PdPtSi2 (Pmn21), 2 + 2 superlattice by PBEsol → mean interatomic distance between palladium and its 10 nearest neighbouring atoms 2.651 angstrom
Cs2CdPbCl6 (Fm-3m) by PBEsol → theoretical E_gap 2.33 eV
MgI2, sheet by PBE+D3(BJ) → length of lattice vector a 4.128 angstrom, mean nearest-neighbour distance 2.917 angstrom, geometric thickness (center to center of the outermost atoms) 3.363 angstrom
monoclinic SnHfCl8 (P2), (1,1) superlattice by PBE+D3(BJ) (remark: doubtful) → electron band mass 3.05 m_e
SnSe2, ultrathin sheet, bilayer, parallel stacking, Se over Sn by r2SCAN → EA 5.43 eV
ideal beta-cristobalite GeO2 (Fd-3m) by PBEsol → mean atomic volume 20.8 Å³ per atom [experiment: GeO2 (P42/mnm): volume 9.22 Å³/atom (diffraction)]
Zr2CN (P-6m2), 4 + 4 superlattice by PBEsol → density of states within about 0.4 eV of the Fermi energy 0.255 states/eV per atom
trigonal V4C2AsP (P-3m1), (2,2) superlattice by r2SCAN → mean atomic volume 11.4 Å³ per atom